First-principles data

Task: estimate the PBE+D3(BJ) result for CdS [R3m].
Answer: volume per atom 25.3 Å³ per atom
Measurements on CdS (F-43m) find a volume of 24.81 Å³/atom (diffraction).

Q: What does PET-MAD-S 1.6 (machine-learned potential) give for TiPdSi2 [Pmn21]?
A: The volume per atom is 14.3 Å³ per atom.

Task: estimate the GGA-PBEsol result for TiRuIrAl [P4mm].
Answer: volume per atom 13.8 Å³ per atom

Q: What does GGA-PBE give for GaAlP2 [Pmn21]?
A: The volume per atom is 20.9 Å³ per atom.

Q: What does GGA-PBE give for ZrPdAuIn [P4mm]?
A: The volume per atom is 19.7 Å³ per atom.

Task: estimate the r²SCAN+D3(BJ) result for GaB7N8 [Imm2] (at 1 GPa).
Answer: volume per atom 9.5 Å³ per atom

Task: estimate the PET-OMat-S (machine-learned potential) result for Li2ScTiRh4 [R-3m].
Answer: volume per atom 14.2 Å³ per atom

Task: estimate the PW91 result for HfTiWC [P-6m2].
Answer: volume per atom 15.3 Å³ per atom

Q: What does PET-OMat-S (machine-learned potential) give for In2GaNSb2 [Imm2] (remark: doubtful: it relaxed to a cell whose proportions differ from the given one's by over 8%)?
A: The volume per atom is 25.2 Å³ per atom.

Q: What does GGA-PBE give for L12 Pd3Sn [Pm-3m]?
A: The volume per atom is 16.5 Å³ per atom.
As measured, Pd3Sn (Pm-3m) has a volume of 15.61 Å³/atom (diffraction).

Q: What does PET-MAD-S 1.6+D3(BJ) (machine-learned potential) give for KAu3S2 [C2/m] (-1.5% biaxial strain in the (001) plane) (remark: doubtful: it relaxed to a cell whose proportions differ from the given one's by over 8%)?
A: The volume per atom is 23.9 Å³ per atom.

Task: estimate the GGA-PBEsol result for Cd2HfZrO6 [P4/mmm].
Answer: volume per atom 13.5 Å³ per atom

Task: estimate the GGA-PBEsol result for PdTeSe [P21/c] (remark: doubtful: this method may have relaxed the cell to another structure than the given one).
Answer: volume per atom 22.1 Å³ per atom

Task: estimate the LDA result for AgAlSSe [R3m].
Answer: volume per atom 22.2 Å³ per atom

Q: What does Tersoff (force field) give for 8H-SiC [P63mc] (+0.75% uniaxial strain along [11-20])?
A: The volume per atom is 10.4 Å³ per atom.
As measured, unstrained SiC (8-layer polytype, P63mc) has a volume of 10.34 Å³/atom (diffraction).

Task: estimate the r²SCAN result for Ru6MoSi6 [P6/mmm].
Answer: volume per atom 14.0 Å³ per atom

Q: What does MACE-MPA-0 (machine-learned potential) give for LaNi4Au [P-6m2]?
A: The volume per atom is 16.0 Å³ per atom.

Task: estimate the GGA-PBEsol result for Al5AsSb4 [R3m].
Answer: volume per atom 28.0 Å³ per atom

Q: What does LDA give for NiB [Cmcm] (-1.5% uniaxial strain along [001])?
A: The volume per atom is 7.6 Å³ per atom.
As measured, unstrained NiB (Cmcm) has a volume of 8.02 Å³/atom (diffraction).

Q: What does r²SCAN give for Cd2LiGe [F-43m] (remark: doubtful)?
A: The volume per atom is 19.5 Å³ per atom.

Q: What does PET-OMat-S (machine-learned potential) give for FeB-type TiSi (at 4 GPa)?
A: The volume per atom is 14.6 Å³ per atom.

Q: What does GGA-PBE give for SrNbO3 [P4/mbm]?
A: The volume per atom is 13.3 Å³ per atom.
In the lab, SrNbO3 (Pnma) shows a volume of 13.07 Å³/atom (diffraction).

Task: estimate the GGA-PBEsol result for ThSb2 [P4/nmm] (-0.75% biaxial strain in the (110) plane).
Answer: volume per atom 28.3 Å³ per atom
In experiments on unstrained ThSb2 (P4/nmm), the volume is 28.97 Å³/atom (diffraction).

Task: estimate the r²SCAN+rVV10 result for TaTe2 [R-3m] (+3% uniaxial strain along [11-20]).
Answer: volume per atom 28.3 Å³ per atom
In the lab, unstrained TaTe2 (C2/m) shows a volume of 26.32 Å³/atom (diffraction).